DFT results

AM05 run on AuTeI (P21/c, No. 14) (remark: it relaxed far from the starting structure) finished: volume = 55.0 Å³ per atom [measured: volume = 32.36 Å³/atom (diffraction)]
DFT-r2SCAN run on CaAl4O7 (C2/c, No. 15) finished: cohesive energy = 6.34 eV per atom
DFT-HSE06 run on Mn2Mo3O8 (P63mc, No. 186) finished: calculated band gap = 2.63 eV
optB88-vdW run on perovskite NaMnF3 finished: lattice constant a = 5.769 Å, lattice constant b = 7.992 Å, lattice constant c = 5.514 Å [measured: a = 5.747, b = 8.004, c = 5.548 Å (diffraction, on the paper's own axes)]
DFT-PBE run on tetragonal BaC2 (I4/mmm, No. 139) finished: lattice constant a = 4.392 Å, lattice constant c = 7.236 Å [measured: a = 4.39, c = 7.05 Å]
HSE06+D3 run on 3R-ZrCl2 (R3m, No. 160) finished: volume = 20.4 Å³ per atom [measured: volume = 21.33 Å³/atom (diffraction)]
B3LYP run on CeVO4 (I41/amd) finished: volume = 15.2 Å³ per atom [measured: volume = 14.73 Å³/atom (diffraction)]
r2SCANh run on AlTi4N3 (P63/mmc, No. 194) finished: elastic constant C33 = 407 GPa, elastic constant C44 = 176 GPa, elastic constant C66 = 168 GPa